formula & space group & observed & theory & result \\
\hline
Rb2Ac2ZrS6 & C2/m & - & r2SCAN+rVV10 & distance to the next valence band 0.01 eV \\
AuGa & Cmcm & AuGa (Pnma): band gap = 0 eV (a metal, no gap) & r2SCAN & computed band gap with spin-orbit coupling 0.00 eV \\